* VCo2Sn (space group Fm-3m): SCAN net magnetic moment 0.75 μB per atom [expt.: saturation moment per atom = 0.302 μB (L2_1 Heusler)]
* hexagonal tungsten carbide (space group P63/mmc, #194), (10-10) surface, film 10.1 angstroms in thickness: PBEsol (remark: doubtful: it includes the strain energy of another functional's geometry) surface energy 2.92 J/m² [expt.: WC (P-6m2): mean surface energy = 2.8 J/m²]
* CuO, sheet: PBEsol work function 4.93 eV
* SiO2 (space group P213), neutral Si vacancy (site 1 of 2), 24-atom cell, Si-rich: PBEsol (remark: doubtful: it includes the strain energy of another functional's geometry) formation energy 16.43 eV
* orthorhombic W2MoSi6 (space group Fmmm, #69), (110) surface, film 7.8 angstroms in thickness: PBEsol density of states within about 0.2 eV of the Fermi level 0.435 states/eV per atom
* orthorhombic Nb2MnSi6 (space group C222, #21), (001) surface, film 13.1 angstroms in thickness: MACE-MPA-0 (machine-learned potential) surface energy 1.97 J/m²
* chalcopyrite cadmium germanium arsenide, (110) surface, film 8.4 angstroms in thickness: LDA computed band gap 0.59 eV [expt.: bulk CdGeAs2 (I-42d): band gap = 0.53 eV]
* R8 silicon, neutral interstitial C (C_i), vs. pure elements, 32 atoms/cell: optB88-vdW (remark: doubtful: it includes the strain energy of another functional's geometry) formation energy 2.33 eV
* monoclinic WMoO6 (space group Pm, #6), freestanding sheet, 2-layer-thick film: r2SCAN (remark: doubtful) electron affinity 7.09 eV
* TiSnO4 (space group Cmmm), (010) surface, 10.1 Å film: PBEsol ionization potential 7.18 eV
* In3P2Sb (space group Imm2): PET-MAD-S 1.6 (machine-learned potential) volume 28.5 Å³ per atom
* monoclinic CsRbPbSnCl6 (space group P2/m, #10): PBEsol mean distance from Cs to its 8 nearest neighbours 3.650 Å, mean distance from Rb to its 8 nearest neighbours 3.631 Å
* trigonal Hg3S2Te (space group P3m1, #156), neutral S-on-Te antisite (S_Te), 24-site supercell: PBEsol mean outward shift of the defect site's first shell of neighbours -0.192 Å, largest shift of a host atom 0.261 Å
* TaSi2 (space group P3212): PBEsol density of states within about 0.4 eV of the Fermi level 0.310 states/eV per atom
* rhombohedral In2Ga3N5 (space group R3m, #160), neutral N vacancy defect (v_N) (site 1 of 5), 30-site supercell: PBEsol mean outward shift of the defect site's first shell of neighbours -0.107 Å, largest shift of a host atom 0.161 Å
* SnGeSe3S (space group Pm): r²SCAN+D3(BJ) (remark: doubtful: the gap is so narrow that the bands may be inverted) hole mass (harmonic mean over directions) 0.523 m_e
* Zn2SSe (space group R3m), (11-20) surface, 5.8 Å film: r²SCAN+rVV10 (remark: doubtful: it includes the strain energy of another functional's geometry) surface energy 0.62 J/m²
* trigonal CdZnSe2 (space group P3m1, #156), Se-site Bi (Bi_Se) (next to 3 Cd and 1 Zn), 1 out of 16: PBEsol substitution energy 2.55 eV
* orthorhombic LiSi2N3 (space group Cmc21, #36), (110) surface, film 9.1 angstroms in thickness: LDA ionization potential 5.82 eV
* rhombohedral MnAsO3 (space group R3m, #160): PBEsol density of states within about 0.2 eV of the Fermi level 0.153 states/eV per atom, spin polarisation near the Fermi level 100 %, largest spin moment on one atom 3.660 μB
* trigonal MgCd2Cl6 (space group P-31m, #162): PBEsol+D3(BJ) computed band gap 3.65 eV
* Ni3Sn (space group Pmmn), (100) surface, 4.2 Å film: LDA density of states within about 0.2 eV of the Fermi level 1.480 states/eV per atom
* monoclinic MoSeTe (space group Cm, #8), freestanding sheet, 2-layer-thick film: HSE06@PBE (remark: doubtful) ionization potential 4.93 eV
* NiCO3 (space group R-3c), Cu substituting for Ni, 1 in 8: PW91 computed widest gap near the Fermi level 1.069 eV, computed gap between filled and empty levels 0.000 eV